First-principles data

At the PBEsol level, CdTaNi2 [P4/mmm] shows a density of states within about 0.2 eV of the Fermi energy of 0.508 states/eV per atom, an average band velocity magnitude at E_F of 4.003 10⁵ m/s, a Voigt–Reuss–Hill shear modulus of 57.19 GPa, a Young's modulus E in the Hill approximation of 152.2 GPa, a single-crystal elastic constant C11 of 216.4 GPa and a single-crystal elastic constant C12 of 152.1 GPa.
According to SevenNet-l3i5+D3(BJ) (machine-learned potential), C4H3FeO4P [Cc] has a cell volume per atom of 13.1 Å^3/atom. Experiment gives it a volume of 14.06 Å³/atom (123 K, diffraction).
At the PET-OMat-S (machine-learned potential) level, Hf2Cu2GaSiAs2 [P-4m2] shows a bulk modulus B_0 of 119 GPa.
According to r2SCAN, TaCo4Al5 [P4/mmm] (+1% biaxial strain in the (001) plane) has a cell volume per atom of 12.4 Å^3/atom.
At the rSCAN level, MnCo [R-3m] (remark: not the ground state; doubtful: it includes the strain energy of another functional's geometry) shows a relative energy E_rel vs. the CsCl-type polymorph of 839.4 meV/atom.
At the GAM level, Ga4Al4P5As3 [Pmm2] shows a ΔH_f of -0.13 eV/atom.
At the r2SCAN level, Sr2ZrPbO6 [I4/m] (on the lattice of Sr2ZrRuO6) shows a computed E_g^dir of 3.744 eV.
At the vdW-DF2 level, Hf2TaVS8 [P3m1] shows a cell volume per atom of 22.6 Å^3/atom.
According to PBEsol, LiYbCd [P-6m2] has a density of states within about 0.2 eV of the Fermi energy of 0.739 states/eV per atom.
According to r²SCAN+D4, C4H7BrINTe2 [Cc] has an average electron effective mass of 2.22 m_e.
According to PBEsol, potassium hexafluorotantalate [R-3m] has a median energy of optical excitations of 11.99 eV.
According to PBEsol, KLaSSe [R3m] has a computed E_g^dir of 2.580 eV.
At the PET-MAD-S 1.6 (machine-learned potential) level, AuSbTe2 [Cmmm] shows a ΔH_f of 0.00 eV/atom.
At the PBEsol level, double perovskite strontium aluminum tantalate (+0.5% biaxial strain in the (110) plane) (remark: doubtful) shows a directionally averaged hole effective mass (harmonic mean) of 1.116 m_e.
At the PBEsol level, Ta5Cr4 [I4/mmm] shows a ΔH_f of 0.03 eV/atom.
At the r2SCAN level, Tl-2212 (Ba2CaCu2Tl2O8) (+1.6% uniaxial strain along [100]) shows a cell volume per atom of 14.9 Å^3/atom. When unstrained Ba2CaCu2Tl2O8 (I4/mmm) is measured, the volume is 14.52 Å³/atom (diffraction).
According to r2SCAN, Nb2WSi3C6 [P3m1] has an a-axis length of 3.185 Å, a c-axis lattice parameter of 16.39 Å, a crystal density of 6.064 g/cm³ and an average nearest-neighbor distance of 1.953 Å.
According to PBEsol, Y6FeBi2 [P-62m] has a density of states within about 0.2 eV of the Fermi energy of 1.017 states/eV per atom, a spin polarization around the Fermi energy of 14.38 % and a largest atomic spin magnetic moment of 1.332 μB.
At the N12-SX level, Tl3AgH4 [Imm2] (remark: doubtful) shows a directionally averaged hole effective mass (harmonic mean) of 0.350 m_e.
According to r2SCAN, HfIrIn5 [P4/mmm] has a single-crystal elastic constant C33 of 142.9 GPa, a single-crystal elastic constant C44 of 28.07 GPa, a VRH Poisson's ratio of 0.353, a longitudinal acoustic velocity (polycrystalline average) of 3.692 km s⁻¹, a polycrystalline transverse sound velocity of 1.760 km s⁻¹ and an elastic Debye temperature θ_D of 211.3 K.
At the PBEsol level, ZnMn2TiO6 [R3] (-0.75% biaxial strain in the (0001) plane) shows a directionally averaged hole effective mass (harmonic mean) of 1.038 m_e, a largest atomic spin magnetic moment of 3.730 μB, an energy relative to the unstrained structure of 1.201 meV/atom and a ⟨σ_∥⟩ (tension positive) of -2.630 GPa.
According to PBEsol, Nb3Pb2 [P4/mbm] has a ΔH_f of 0.45 eV/atom.
According to ωB97X, C4H12Cl2PtS2 [P2_1/c] (at 1.5 GPa) has a computed energy gap of 9.20 eV.
According to PBEsol, Ti5Pb3 [P6_3/mcm] (on the lattice of Ti5Sn3) has a density of states within about 0.4 eV of the Fermi energy of 0.988 states/eV per atom.
According to PBEsol, Zr4TiZn5 [P4/mmm] has a cell volume per atom of 17.3 Å^3/atom.
At the PBEsol level, Y2P [P4/nmm] shows a single-crystal elastic constant C33 of 194.7 GPa, a single-crystal elastic constant C44 of 51.63 GPa, a VRH Poisson's ratio of 0.224, a longitudinal acoustic velocity (polycrystalline average) of 5.419 km s⁻¹, a polycrystalline transverse sound velocity of 3.233 km s⁻¹ and an elastic Debye temperature θ_D of 377.6 K.
At the rVV10 level, C8H22N2O20 [P-1] shows a d_max from C to its first coordination shell of 1.311 Å.
According to LDA, Li2MnCl4 [I-42m] (+0.8% biaxial strain in the (001) plane) has a largest atomic spin magnetic moment of 4.159 μB, an E_MCA (positive: easy axis, negative: easy plane) of -0.001 meV/atom, a magnetocrystalline anisotropy energy per unit volume (positive values favor an easy axis) of -0.009 MJ/m³, an orbital moment m_orb of the most strongly magnetic element of 0.006 μB, an energy relative to the unstrained structure of -0.012 meV/atom and a ⟨σ_∥⟩ (tension positive) of 0.094 GPa.
According to PBEsol, K2Ga2As3 [P2_1/c] (+2.25% uniaxial strain along [100], other dimensions held) (remark: without LO-TO splitting) has a maximum zone-center phonon frequency (no LO-TO splitting) of 248 cm⁻¹.
According to r2SCAN, NaAl2S3I [Cm] (remark: doubtful) has an average electron effective mass of 0.42 m_e.
At the TPSS level, In3BN2P2 [P3m1] (-3.6% biaxial strain in the (0001) plane, other dimensions held) shows a density of states within about 0.2 eV of the Fermi energy of 0.115 states/eV per atom.
According to r2SCAN, Mg3Zn2CdSe3Te3 [Cm] has a ΔH_f of -0.98 eV/atom.